Calculated properties

DFT-PBEsol gives ScPt [Cmcm] a volume of 18.1 Å³ per atom. When ScPt (Pm-3m) is measured, the volume is 17.48 Å³/atom (diffraction).
DFT (LDA) gives Li₂RbSb [No. 166] a volume of 27.7 Å³ per atom.